| crystal | symmetry | case | functional | length of lattice vector a [Å] | c lattice constant [Å] | density ρ [g/cm^3] | mean nearest-neighbour distance [Å] | minimum first-shell distance around Ta [Å] | distance from Ta to its farthest first-shell neighbor [Å] | experiment |
|---|---|---|---|---|---|---|---|---|---|---|
| TaRu | P4/mmm | at 8 GPa | DFT (r2SCAN) | 3.021 | 3.364 | 15.25 | 2.719 | 2.719 | 3.364 | TaRu (L1_0, P4/mmm) at ambient pressure: density = 14.83 g/cm³; TaRu (P4/mmm) at ambient pressure: a = 3.02, c = 3.37 Å (diffraction) |